{"formula": "MgZn4S5", "sg": "R3m", "case": "at 8 GPa", "xc": "LDA", "volume [Å^3/atom]": 17.7}
{"formula": "LiCNi3", "sg": "Pm-3m", "xc": "PBEsol", "net magnetic moment μ [Bohr magnetons per atom]": 0.12}
{"formula": "HfTa2", "sg": "Fd-3m", "case": "on the lattice of HfV2", "xc": "PBE", "lowest optical phonon frequency at Γ (imaginary shown as negative) [cm^-1]": 76.04}
{"formula": "Y5Bi3", "sg": "P63/mcm", "case": "on the lattice of Y5Sb3", "xc": "PBEsol", "electronic density of states near the Fermi level (within about 0.4 eV) [states/eV per atom]": 0.726}
{"formula": "In3ScN4", "sg": "Pc", "xc": "PET-OMat-S (machine-learned potential)", "volume [Å^3/atom]": 15.7}
{"formula": "anti-Ruddlesden-Popper Sr4P2O", "sg": "I4/mmm", "case": "+3% biaxial strain in the (001) plane", "xc": "PBE+D3", "directionally averaged hole effective mass (harmonic mean) [m_e]": 0.487, "strain energy [meV per atom]": 15.99, "mean biaxial stress (tension positive) [GPa]": 3.024}
{"formula": "Al3NP2", "sg": "P3m1", "case": "+3% biaxial strain in the (0001) plane, other dimensions held", "xc": "PBE", "strain energy [meV per atom]": 19.98, "mean biaxial stress (tension positive) [GPa]": 5.885}
{"formula": "Mn2Tl2O5", "sg": "Cmc21", "xc": "r2SCAN", "net magnetic moment μ [Bohr magnetons per atom]": 0.01}
{"formula": "Pt3Ni2Ge2Si3", "sg": "Cmmm", "xc": "r²SCAN+rVV10", "remark": "doubtful: it includes the strain energy of another functional's geometry", "ΔE_f [eV/atom]": -0.24}
{"formula": "Cd2YCP", "sg": "P4mm", "xc": "r2SCAN", "calculated band-gap energy [eV]": 0.27}
{"formula": "Ba3Sn2", "sg": "P43212", "xc": "r2SCAN", "remark": "doubtful: the k-points may have missed a band edge, or a crossing of bands", "m_e* [m_e]": 1.16}
{"formula": "BaSrTi2O6", "sg": "P4mm", "xc": "GW (G₀W₀@PBE)", "calculated band-gap energy [eV]": 3.35, "experiment": "Ba0.5Sr0.5TiO3 (alloy, Pm-3m): optical gap = 3.05 eV (film, spin-coated at 5500 rpm on Si, annealed at 850 C, Tauc plot from reflectance)"}
{"formula": "rutile (TiO2)", "case": "-3% biaxial strain in the (001) plane", "xc": "GFN1-xTB (tight binding)", "volume [Å^3/atom]": 8.9, "experiment": "unstrained TiO2 (P42/mnm): volume = 10.41 Å³/atom (diffraction)"}
{"formula": "AlB2-type VB2", "case": "+1.6% uniaxial strain along [1-100], other dimensions held", "xc": "PBEsol", "lowest optical phonon frequency at Γ (imaginary shown as negative) [cm^-1]": 462.4}
{"formula": "SnSi4Ge5", "sg": "I-4m2", "xc": "HSE06", "calculated minimum vertical band gap [eV]": 0.794}
{"formula": "LuB4", "sg": "P4/mbm", "xc": "PBE", "remark": "doubtful: it includes the strain energy of another functional's geometry", "ΔE_f [eV/atom]": -0.54}